crystal  space group  system  theory  remark  result  measured
strontium monoaluminate  No. 62  -  hybrid DFT (HSE06)  -  computed minimum vertical gap between the valence and conduction bands 6.27 eV; computed Eg (with SOC) 6.27 eV; theoretical density 4.83 g cm⁻³; ΔE vs. competing phases 182 meV/atom  SrAl2O4 (P21): band gap = 6.5 eV
Al2Te2Se(130) surface  No. 44  -  r2SCAN+rVV10  -  ionisation energy 5.98 eV  -
GaAlAsP  I212121  -  a search for surface states (r2SCAN)  may differ on a face or cut of like energy  computed total in-gap energy width of surface states 0.41 eV; computed in-gap extent of occupied surface states above the bulk VBM 0.00 eV; computed extension of empty surface states into the gap from the conduction band edge 0.41 eV  -
Ti6GaGe(0001) surface  No. 187  -  the study of adsorption in HSE06+D4 (starting from r2SCAN's structures)  on one of two sides that nearly tie  H* adsorption energy ΔE_ads (hybrid DFT, HSE06+D4) -1.60 eV; S* adsorption energy ΔE_ads (hybrid DFT, HSE06+D4) -3.77 eV; E_ads(H) − E_ads(S) (HSE06+D4) 2.17 eV  -
Cs3SnTe3  No. 15  -  r2SCAN+rVV10  -  formation energy -1.07 eV atom⁻¹  -
TbPdSn  No. 62  -  DFT (r2SCAN)  -  theoretical density 9.62 g cm⁻³; ΔE vs. competing phases 7 meV/atom; electronic density of states at the Fermi level N(EF) 0.45 per eV per atom  -
LiNb3Cl8  Cmce  interstitial H  the study of a defect (r2SCAN, against HSE06's band edges)  -  defect formation enthalpy at mid-gap EF under the growth conditions most favourable to the defect 0.95 eV  -
ScHf  P-6m2  (10-13) surface  DFT (r2SCAN)  -  surface energy per unit area 1.69 J/m2  -
NbRh3  No. 221  -  DFT (r2SCAN)  -  theoretical density 11.54 g cm⁻³; ΔE vs. competing phases 7 meV/atom; atomization energy per atom 6.26 eV atom⁻¹; electronic density of states at the Fermi level N(EF) 0.50 per eV per atom  -
Mn2HfSe6  No. 164  -  r2SCAN+rVV10  -  formation energy -0.96 eV atom⁻¹  -
BiSeS5  P1  -  r2SCAN+rVV10  -  theoretical density 3.74 g cm⁻³; ΔE vs. competing phases 140 meV/atom; atomization energy per atom 2.97 eV atom⁻¹  -
LiCu3  No. 139  -  DFT (r2SCAN)  -  computed electronic band gap 0.00 eV  -
La5V3O7S6  No. 59  -  hybrid DFT (HSE06)  -  computed electronic band gap 0.34 eV  -
Sr3Ga3NbSi2O14  P321  -  hybrid DFT (HSE06)  -  computed electronic band gap 5.35 eV  -
Mo2Pd3(001) surface  No. 139  -  DFT (r2SCAN)  -  vacuum work function 4.20 eV  -
Ag2HgGeTe3S  No. 8  -  hybrid DFT (HSE06)  -  Nv*K* for holes (HSE06) 1.2; minimum effective mass of holes over all directions at the HSE06 level 0.20 m_e; largest eigenvalue of the HSE06 hole effective mass tensor 0.99 m_e; minimum vertical separation between the two highest valence bands near the VBM (HSE06) 0.13 eV; assured Nv*K* for holes (HSE06) 1.2; assured hole DOS mass mdh calculated with the HSE06 hybrid functional 0.34 m_e  -
PrNiGe3  No. 65  -  DFT (r2SCAN)  4f levels left out  computed electronic band gap 0.00 eV  -
V5Ga2C3  R-3m  (01-15) surface  DFT-PBEsol  -  surface energy per unit area 2.39 J/m2  -
thulium orthovanadate  No. 141  -  DFT (r2SCAN)  -  formation energy -3.33 eV atom⁻¹  -
Cd2ZnS3  No. 44  Cu incorporated on the Zn sublattice (CuZn)  r2SCAN, against HSE06's band edges  -  donor ionization energy 2.16 eV; acceptor ionization energy 1.18 eV; min(ET − EV, EC − ET) for the deepest defect level 1.18 eV  -
corundum-type Mg4Nb2O9  -  -  NEVPT2  -  Ni²⁺ ³A_2 → ³T_2 transition energy 0.961 eV; ³T1(F) crystal-field transition energy of divalent nickel 1.63 eV; Ni²⁺ ³T_1(P) band position 3.25 eV  -
TaMoC  No. 12  C self-interstitial (C_i)  DFT (r2SCAN)  -  interstitial carbon binding energy -0.66 eV; volume occupied by a single inserted C atom 4.7 Å^3; change in total magnetic moment of the cell on adding one C atom 0.00 Bohr magnetons  -
Zr4SiC3  No. 194  -  DFT (r2SCAN)  -  average volume per atom 14.7 Å³/atom  -
ordered Cd0.125Zn0.875Se  No. 216  -  a calculation of effective masses (r2SCAN on HSE06's structure, without spin-orbit coupling)  -  electron effective mass for density of states calculations 0.12 m_e; DOS effective mass md* for holes 2.18 m_e; avg. mh* 0.72 m_e; minimum interband spacing to the next-higher band over near-edge electron states 1.21 eV; lightest principal electron mass 0.13 m_e; electron effective mass in the heaviest direction 0.13 m_e  -